Simulation summary

PBE0@PBE gives c-BAs a calculated energy gap of 2.4 eV. Experiment gives it a band gap of 1.82 eV (cubic (zinc blende), single crystal, 300 K, UV-visible absorption).

r²SCAN gives NbHfGe2 (P4/mmm) an electrical resistivity at 300 K of 58 μΩ-cm.

GGA-PBEsol gives Li4Cl3F (Pm-3m) a mean atomic volume of 15 Å3/atom.

GGA-PBE gives Pb3ScSe4 (Pm-3m) a Debye temperature ΘD from the average sound velocity of 191.5 K.

GGA-PBEsol predicts that hcp Ag (P63/mmc) (+3% strain along the [1-100] axis, no transverse cell relaxation) has a mean distance to the closest neighbouring atom of 2.872 angstrom, a shortest Ag nearest-neighbour distance of 2.872 angstrom and a distance from silver to the furthest atom in its first coordination sphere of 2.936 angstrom.

GGA-PBEsol predicts that ScInN2 (P-4m2) has an isotropically averaged refractive index n(λ → ∞) of 2.621.

rev-vdW-DF2 predicts that hexagonal graphite (C) (under biaxial strain of +2.4% in the (0001) plane) has an out-of-plane strain ε⊥ for the (0001) orientation of 0.409 %.

PET-OMAD-S (machine-learned potential) predicts that PbLu3C (Pm-3m) has a Hill-averaged shear modulus GH of 60.05 GPa, a polycrystalline Young's modulus (Hill) of 146.7 GPa, a stiffness matrix element C11 of 188.5 GPa, a stiffness matrix element C12 of 37.36 GPa, a stiffness matrix element C44 of 51.46 GPa and a ν_VRH of 0.221.

r²SCAN predicts that AlAgTi (I4mm) has a bulk modulus B0 of 119 GPa.

HSEsol predicts that 1T-SnS2 has a calculated minimum direct band gap of 2.574 eV. Measurements on it find a smallest direct gap of 2.88 eV (CdI2 type, single crystal, forbidden direct transitions, optical absorption).

GGA-PBEsol predicts that NbWMo2 (Cmmm) has a transverse sound velocity vt of the polycrystalline aggregate of 3.097 km s⁻¹ and a Debye temperature ΘD from the average sound velocity of 409.9 K.

MACE-MPA-0 (machine-learned potential) gives Au (Fm-3m) (+1.5% biaxial strain in the (110) plane) a mean atomic volume of 18 Å3/atom. As measured, unstrained Au (Fm-3m) has a volume of 16.96 Å³/atom (diffraction).

r²SCAN predicts that Ti3W5 (R32) has a formation enthalpy of 0.1 eV atom⁻¹.

PET-OMAD-S (machine-learned potential) gives ScAu2In (Fm-3m) a bulk modulus B0 of 110 GPa.

rVV10 gives VTaN2 (P-6m2) a mean atomic volume of 10 Å3/atom.

GGA-PBEsol predicts that Mo2SbP (P-6m2) has an electrical resistivity at 300 K of 22 μΩ-cm.